Calculated properties

PBEsol run on CrNi6Sb in No. 123, +0.8% strain applied along the [110] axis finished: lattice parameter a = 3.614 Å, c = 7.112 Å, volumetric mass density = 9.404 g/cm^3, average nearest-neighbor distance ⟨dNN⟩ = 2.480 Å, shortest center-to-vertex distance in the Sb coordination polyhedron = 2.544 Å, longest center-to-vertex distance in the Sb coordination polyhedron = 2.613 Å
r2SCAN+D3(BJ) run on HfSnPtSe6 in P3m1 finished: lattice parameter a = 3.757 Å, c = 17.86 Å, volumetric mass density = 7.344 g/cm^3, average nearest-neighbor distance ⟨dNN⟩ = 2.626 Å
r2SCAN run on ordered Cd0.6Zn0.4Te in No. 160 finished: lattice parameter a = 4.502 Å, c = 55.58 Å, volumetric mass density = 5.647 g/cm^3, average nearest-neighbor distance ⟨dNN⟩ = 2.734 Å
PBEsol run on Co3Pd2Ni3 in No. 156 finished: lattice parameter a = 2.567 Å, c = 16.34 Å, volumetric mass density = 10.07 g/cm^3, average nearest-neighbor distance ⟨dNN⟩ = 2.454 Å
r2SCAN run on Sc4PtNi2Al in No. 166, -1% isotropic strain within the (0001) plane finished: lattice parameter a = 4.526 Å, c = 23.03 Å, volumetric mass density = 6.330 g/cm^3, average nearest-neighbor distance ⟨dNN⟩ = 2.731 Å, shortest center-to-vertex distance in the Sc coordination polyhedron = 2.676 Å, longest center-to-vertex distance in the Sc coordination polyhedron = 3.211 Å
r2SCAN run on PtPdSi in No. 38 finished: lattice parameter a = 3.559 Å, cell parameter along the b axis = 11.19 Å, c = 6.481 Å, volumetric mass density = 12.72 g/cm^3, average nearest-neighbor distance ⟨dNN⟩ = 2.445 Å, shortest center-to-vertex distance in the Pt coordination polyhedron = 2.391 Å
r2SCAN+D3(BJ) run on Pt2Te3 in No. 166 finished: lattice parameter a = 4.011 Å, c = 51.23 Å, volumetric mass density = 10.79 g/cm^3, average nearest-neighbor distance ⟨dNN⟩ = 2.657 Å [lab value: a = 4.003, c = 50.89 Å (rhombohedral, hexagonal axes)]
r2SCAN run on Zr4HfAlN6 in No. 12, -0.5% isotropic strain within the (001) plane finished: lattice parameter a = 12.31 Å, cell parameter along the b axis = 3.244 Å, c = 8.067 Å, volumetric mass density = 7.093 g/cm^3, average nearest-neighbor distance ⟨dNN⟩ = 2.044 Å, shortest center-to-vertex distance in the Zr coordination polyhedron = 2.038 Å
HSE06 run on Sc3In2Ga2N7 in No. 160 finished: lattice parameter a = 3.175 Å, c = 53.48 Å, volumetric mass density = 6.422 g/cm^3, average nearest-neighbor distance ⟨dNN⟩ = 2.215 Å
r2SCAN run on Ag8In3Sn in No. 160, +3% strain applied along the [0001] axis finished: lattice parameter a = 5.508 Å, c = 27.92 Å, volumetric mass density = 9.005 g/cm^3, average nearest-neighbor distance ⟨dNN⟩ = 2.917 Å, shortest center-to-vertex distance in the In coordination polyhedron = 3.216 Å, longest center-to-vertex distance in the In coordination polyhedron = 3.488 Å
r2SCAN run on tetragonal Mo2B in I4/mcm finished: lattice parameter a = 5.538 Å, c = 4.751 Å, volumetric mass density = 9.242 g/cm^3, average nearest-neighbor distance ⟨dNN⟩ = 2.375 Å [lab value: a = 5.543 Å (tetragonal), density = 9.26 g/cm³ (tetragonal)]
r2SCAN run on ordered Sn0.75Ge0.25O2 in No. 47 finished: lattice parameter a = 3.133 Å, cell parameter along the b axis = 6.596 Å, c = 6.663 Å, volumetric mass density = 6.715 g/cm^3, average nearest-neighbor distance ⟨dNN⟩ = 1.991 Å, shortest center-to-vertex distance in the O coordination polyhedron = 1.930 Å
r2SCAN run on Ni2Ge (dinickel germanide) in No. 189, -2% isotropic strain within the (0001) plane finished: lattice parameter a = 6.350 Å, c = 3.024 Å, volumetric mass density = 8.961 g/cm^3, average nearest-neighbor distance ⟨dNN⟩ = 2.352 Å, shortest center-to-vertex distance in the Ge coordination polyhedron = 2.310 Å, longest center-to-vertex distance in the Ge coordination polyhedron = 2.490 Å
r2SCAN run on ordered Ge0.75Si0.25 in No. 11, +2% isotropic strain within the (001) plane finished: lattice parameter a = 6.656 Å, cell parameter along the b axis = 4.031 Å, c = 6.785 Å, volumetric mass density = 4.487 g/cm^3, average nearest-neighbor distance ⟨dNN⟩ = 2.430 Å, shortest center-to-vertex distance in the Si coordination polyhedron = 2.413 Å
PBEsol run on U2OsC2 in No. 139, +2.4% isotropic strain within the (001) plane finished: lattice parameter a = 3.494 Å, c = 12.20 Å, volumetric mass density = 15.39 g/cm^3, average nearest-neighbor distance ⟨dNN⟩ = 2.151 Å, shortest center-to-vertex distance in the C coordination polyhedron = 2.093 Å, longest center-to-vertex distance in the C coordination polyhedron = 2.492 Å [lab value: unstrained U2OsC2 (filled MoSi2 type, I4/mmm): a = 3.46, c = 12.58 Å]
PBEsol run on rock-salt RbF in Fm-3m finished: lattice parameter a = 5.607 Å, volumetric mass density = 3.937 g/cm^3, average nearest-neighbor distance ⟨dNN⟩ = 2.803 Å, shortest center-to-vertex distance in the F coordination polyhedron = 2.803 Å, longest center-to-vertex distance in the F coordination polyhedron = 2.803 Å [lab value: a = 5.64 Å (298 K), density = 3.843 g/cm³ (rock salt, polycrystal)]
r2SCAN run on Co3Si in No. 194, +1% strain applied along the [0001] axis finished: lattice parameter a = 4.881 Å, c = 3.948 Å, volumetric mass density = 8.353 g/cm^3, average nearest-neighbor distance ⟨dNN⟩ = 2.425 Å, shortest center-to-vertex distance in the Si coordination polyhedron = 2.427 Å, longest center-to-vertex distance in the Si coordination polyhedron = 2.441 Å [lab value: unstrained Co3Si (P63/mmc): a = 4.98, c = 4.07 Å (powder)]
r2SCAN run on Y2Al3Si2 in C2/m, -2.4% biaxial strain in the (100) plane finished: lattice parameter a = 10.26 Å, cell parameter along the b axis = 3.944 Å, c = 6.454 Å, volumetric mass density = 4.073 g/cm^3, average nearest-neighbor distance ⟨dNN⟩ = 2.614 Å, shortest center-to-vertex distance in the Si coordination polyhedron = 2.367 Å [lab value: Y2Al3Si2 (C2/m): a = 10.22, b = 4.035, c = 6.617 Å (X-ray diffraction, on the paper's own axes)]
PBEsol run on Co5CuAl6 in No. 65 finished: lattice parameter a = 4.041 Å, cell parameter along the b axis = 12.13 Å, c = 5.637 Å, volumetric mass density = 6.249 g/cm^3, average nearest-neighbor distance ⟨dNN⟩ = 2.445 Å
HSE06 run on Cu2MnSiS3Se in No. 8 finished: lattice parameter a = 7.730 Å, cell parameter along the b axis = 7.700 Å, c = 6.485 Å, volumetric mass density = 4.098 g/cm^3, average nearest-neighbor distance ⟨dNN⟩ = 2.239 Å, interaxial angle β in the conventional cell = 126.0 °
r2SCAN run on CaMgPH in P63mc finished: lattice parameter a = 4.192 Å, c = 9.804 Å, volumetric mass density = 2.144 g/cm^3, average nearest-neighbor distance ⟨dNN⟩ = 2.188 Å
r2SCAN run on AgPtB in No. 164 finished: lattice parameter a = 2.971 Å, c = 21.03 Å, volumetric mass density = 12.96 g/cm^3, average nearest-neighbor distance ⟨dNN⟩ = 2.239 Å, shortest center-to-vertex distance in the Pt coordination polyhedron = 2.180 Å, longest center-to-vertex distance in the Pt coordination polyhedron = 2.202 Å
HSE06+D3 run on TiBr2Cl in No. 38, +0.5% isotropic strain within the (100) plane finished: lattice parameter a = 5.876 Å, cell parameter along the b axis = 11.50 Å, c = 6.789 Å, volumetric mass density = 3.520 g/cm^3, average nearest-neighbor distance ⟨dNN⟩ = 2.465 Å, shortest center-to-vertex distance in the Br coordination polyhedron = 2.504 Å
r2SCAN run on MnP-type nickel germanide finished: lattice parameter a = 5.293 Å, cell parameter along the b axis = 3.458 Å, c = 5.808 Å, volumetric mass density = 8.207 g/cm^3, average nearest-neighbor distance ⟨dNN⟩ = 2.324 Å, shortest center-to-vertex distance in the Ni coordination polyhedron = 2.324 Å [lab value: a = 5.4, b = 3.45, c = 5.85 Å (powder, X-ray diffraction, on the paper's own axes)]